DFT results

tetragonal diplatinum silicide
functional: r²SCAN
calculated band gap: 0.00 eV

ZrWN2 (space group R-3m)
functional: PW91
calculated band gap: 0.00 eV

BaTiO2S (space group Pm), uniaxial strain ∥ [010]: -2.4%
functional: HSE
calculated band gap: 2.75 eV

W4S7Se (space group P3m1)
functional: optB88-vdW
calculated band gap: 0.83 eV

Cr2TiS4 (space group C2/m), uniaxial strain ∥ [001]: +2%
functional: GGA-PBEsol
calculated band gap: 0.00 eV

BSbO4 (space group I41/amd)
functional: GGA-PBEsol
calculated band gap: 1.54 eV

Ruddlesden-Popper barium orthoplumbate (space group I4/mmm), at a pressure of 5 GPa
functional: LDA
calculated band gap: 1.37 eV
measured: Ba2PbO4 (tetragonal, I4/mmm) at ambient pressure: band gap = 1.7 eV (powder)

BiNbCl8 (space group C2/m), on the lattice of BiNbBr8
functional: GGA-PBE
calculated band gap: 0.69 eV